Calculated properties

crystal  symmetry  system  functional  remark  result  lab value
Mo₄NbN₃  C2/m, #12  -  r²SCAN  -  heat of formation -0.51 eV atom⁻¹  -
BeCo₂  I4/mmm, #139  (101) facet  r²SCAN  -  work function 4.61 eV  -
YSm₂LiTe₅  C2/m, #12  -  r²SCAN  -  heat of formation -1.63 eV atom⁻¹  -
K2NiF4-type HfSr₂O₄  -  -  the RPA on formation and cohesion (on r2SCAN's orbitals)  -  random-phase-approximation (RPA) formation energy -3.46 eV atom⁻¹; E_coh (RPA) 6.20 eV atom⁻¹  -
Sc₃Ag₆LaKSbO₁₂  P312, #149  -  r²SCAN  -  heat of formation -1.98 eV atom⁻¹  -
Mn₂ZnCu₃Ca₂Se₈  Cm, #8  -  r²SCAN  -  total magnetic moment per atom 0.00 μB/atom  -
AuTh₄As₃  R3̄m, #166  (011̄5) facet  r2SCAN+rVV10  -  specific surface energy 1.27 J/m^2  -
VAlFe₂O₆  P1, #1  -  r2SCAN+U  -  maximum local moment m_max 3.85 μB; magnetisation μ_0M 0.00 T; energy advantage of parallel spin alignment over the best alternative arrangement -31 meV per magnetic atom  -
VSiSe₃  R3̄, #148  -  HSE06  -  calculated bandgap energy 1.80 eV  -
KNaSiF6  Pna21  -  r²SCAN  -  total magnetic moment per atom 0.00 μB/atom  -
NbAsS₅  P1, #1  -  r2SCAN+rVV10  -  total magnetic moment per atom 0.00 μB/atom  -
Sr2LaGaS5  I4/mcm  -  r²SCAN  -  heat of formation -1.95 eV atom⁻¹  -
VTi₇Sr₈N₁₆  P4mm, #99  -  r²SCAN  -  maximum local moment m_max 0.55 μB; magnetisation μ_0M 0.00 T; magnitude of the spin polarisation P at the Fermi energy 0.00 %; energy advantage of parallel spin alignment over the best alternative arrangement -35 meV per magnetic atom  -
CuPdC  P1̄, #2  -  r²SCAN  -  heat of formation 0.01 eV atom⁻¹  -
Ba₂PF  P2₁/c, #14  -  r²SCAN  -  total magnetic moment per atom 0.00 μB/atom  -
Fe₂LuGe₂  I4/mmm, #139  -  r²SCAN  -  maximum local moment m_max 2.74 μB; magnetisation μ_0M 0.76 T; magnitude of the spin polarisation P at the Fermi energy 4 %; energy advantage of parallel spin alignment over the best alternative arrangement 38 meV per magnetic atom  -
ThFeC  P42/mmc  -  r²SCAN  -  total magnetic moment per atom 0.00 μB/atom  -
RuTiO₄  P2₁/c, #14  -  r²SCAN  -  calculated lowest direct bandgap 0.38 eV  -
AuFeZnSe₃  P1, #1  -  r2SCAN+rVV10  -  volume per atom 23.0 Å3/atom  -
La4Cu3MoO12  P63/mmc  -  r2SCAN+U  the magnetic order is undecided  maximum local moment m_max 0.62 μB; magnetisation μ_0M 0.00 T; energy advantage of parallel spin alignment over the best alternative arrangement -40 meV per magnetic atom  -
PdBaO₂  R3̄, #148  -  r²SCAN  -  calculated bandgap energy 1.61 eV  -
V₂Fe₄CaO₁₂  P6₃/mmc, #194  -  r2SCAN+U  -  maximum local moment m_max 3.81 μB; magnetisation μ_0M 0.00 T; energy advantage of parallel spin alignment over the best alternative arrangement -220 meV per magnetic atom  -
PNO₅  P2₁, #4  -  r2SCAN+rVV10  -  calculated lowest direct bandgap 3.33 eV  -
FeRhO3  R-3  -  r2SCAN+U  -  maximum local moment m_max 3.87 μB; magnetisation μ_0M 0.00 T; energy advantage of parallel spin alignment over the best alternative arrangement -23.5 meV per magnetic atom  -
Zn2SeS  Pna21  (120) surface  r²SCAN  -  specific surface energy 0.43 J/m^2  -
fergusonite NbYO₄  C2/c, #15  -  AFQMC on cohesion (with the RPA's size correction)  -  AFQMC cohesive energy 7.21 eV atom⁻¹; correlation fraction of the cohesive energy (E_coh^corr/E_coh) 36 %  -
Ru₂BaO₅  Cmmm, #65  -  r²SCAN  -  calculated density 7.04 g/cm³; decomposition energy ΔE_d (compound minus competing phases) 112 meV/atom; cohesive energy E_c 5.22 eV atom⁻¹  -
RuMn₃TiP₄  P1̄, #2  -  r2SCAN+rVV10  -  total magnetic moment per atom 0.00 μB/atom  -
Co₁₁Nd₃B₄  P6/mmm, #191  -  r²SCAN  4f moments left out  total magnetic moment per atom 0.55 μB/atom  saturation moment per atom 0.6567 μB (magnetisation)
CaMg₈TcC₁₀N₂₀  P3̄m1, #164  (011̄6) facet  r²SCAN  -  specific surface energy 0.78 J/m^2  -
CaMn2F6  Ccce  -  r2SCAN+U  -  calculated density 3.91 g/cm³; decomposition energy ΔE_d (compound minus competing phases) 20 meV/atom  -
VPS3  Pnnm  -  derived from the RPA on the spins' coupling (on r2SCAN+U's orbitals)  -  RPA stabilisation of the most favourable antiparallel state with respect to the ferromagnet 99 meV per magnetic atom  -